First-principles data

Formula  Space group  Case  measured  Method  Remark  Result
SnSSe  -  sheet  -  PBEsol  doubtful  ionization energy 6.29 eV
Pt2GeSi  -  (001) film, about 7 Å thick (on the ordered crystal's own axes)  -  PBEsol  -  lattice parameter a 5.679 Å; lattice constant b 6.005 Å; avg. NN distance rNN 2.396 Å; thickness between the outermost atoms 5.827 Å
Ni  Fm-3m  -  ordered moment 0.62 μB (for Ni, neutron scattering)  PBEsol  -  N(E) within ~0.2 eV of EF 1.585 states/eV per atom; mean Fermi velocity ⟨vF⟩ 2.936 10⁵ m/s; spin polarization P close to the Fermi level -78.97 %; maximum atom-resolved spin moment 0.611 μB
Co-Fe compound CoFe  P2₁/m  -  CoFe (Pm-3m): volume 11.66 Å³/atom (diffraction)  PBEsol  -  average volume per atom 11.0 Å³ per atom
Ca₃Ag₃P₂Bi  P3  Se_P (next to 3 Ag and 6 Ca), 1 in 6  -  PBE  -  substitution energy -0.15 eV
diamond cubic Si  Fd-3m  -  shear modulus 64 GPa (300 K), Young's modulus 179 GPa, C11 166 GPa (diamond, ultrasonic wave propagation), C12 64 GPa (cubic, single crystal, 298 K, adiabatic), C44 80 GPa (cubic, single crystal, 298 K, adiabatic), Poisson's ratio 0.28 (298 K)  PBE  -  arithmetic mean of the Voigt and Reuss shear moduli 62.67 GPa; isotropic Young's modulus in the Voigt–Reuss–Hill (VRH) scheme 152.2 GPa; C11 153.1 GPa; C12 56.78 GPa; C44 74.73 GPa; polycrystalline Poisson's ratio ν (Hill average) 0.215
(11-20) CdBe₄S₃Se₂ surface  R3m  5.4 Å film  -  r2SCAN+D4  -  ionization energy 6.38 eV
anatase TiO₂  -  -  volume 11.35 Å³/atom (298 K, diffraction)  MACE-MPA-0 (machine-learned potential)  -  average volume per atom 11.8 Å³ per atom